| crystal | symmetry | system | functional | remark | result | experimental value |
|---|---|---|---|---|---|---|
| Mg2CdZnTe4 | P-4m2 | - | PBEsol | - | elastic Debye temperature 181.4 K | - |
| KAlTe2 (potassium aluminum telluride) | C2/c | - | vdW-DF3-opt1 | - | computed smallest direct gap 2.193 eV | - |
| Mn | R-3m | - | MEAM (force field) | - | lowest optical phonon at the zone centre (negative if imaginary) 77.70 cm⁻¹ | - |
| GeIn2Te4 | R-3m | - | r2SCAN+rVV10 | without LO-TO splitting | top optical phonon 163 cm-1 | - |
| AlB2-type HfB2 | P6/mmm | - | BEEF-vdW | - | computed band gap 0.00 eV | band gap = 0 eV (a metal, no gap) |
| Co2NiIn2 | R3m | - | optPBE-vdW | doubtful: it relaxed to a cell whose proportions differ from the given one's by over 8% | energy of formation 0.19 eV/atom | - |
| SrIrO6I | P312 | - | rMGGAC | doubtful | hole mass (harmonic mean over directions) 3.190 m_e | - |
| Cd3PBrI2 | Pm | - | PBEsol | doubtful | mean electronic relative permittivity 5.539; long-wavelength refractive index (mean over directions) 2.353 | - |
| Al2BSb3 | I-4m2 | - | B3LYP | - | computed band gap 1.34 eV | - |
| GeSi10C | P3m1 | +1.5% biaxial strain in the (11-20) plane, other dimensions held | r²SCAN | - | lowest optical phonon at the zone centre (negative if imaginary) 70.00 cm⁻¹ | - |
| ordered Cd0.2Zn0.8Se | R3m | - | r2SCAN+D3(BJ) | - | computed smallest direct gap 1.450 eV | Cd0.2Zn0.8Se (alloy, zincblende, F-43m): band gap = 2.37 eV (film, 300 K, spectroscopic ellipsometry) |
| wurtzite GaAs | P63mc | -1.5% biaxial strain parallel to (11-20) | HSE06 | - | computed band gap 1.33 eV | unstrained GaAs (cubic, F-43m): band gap = 1.4 eV (298 K) |
| B11 TiAu | P4/nmm | - | vdW-DF-cx | - | density of states within about 0.2 eV of the Fermi level 0.518 states/eV per atom; mean Fermi velocity 4.136 10⁵ m/s | - |
| LaCuSb (lanthanum copper antimonide) | I41md | same cell size and shape as LaPtSb | r2SCAN+rVV10+SOC | - | density of states within about 0.2 eV of the Fermi level 0.619 states/eV per atom | - |
| Rb4ZnP2 (rubidium zinc phosphide) | R-3m | - | PBEsol | without LO-TO splitting | top optical phonon 409 cm-1 | - |
| Cu-Sc-Sn compound CuScSn | P63mc | same cell size and shape as CuTiSn | MS2 | - | density of states within about 0.2 eV of the Fermi level 0.480 states/eV per atom | - |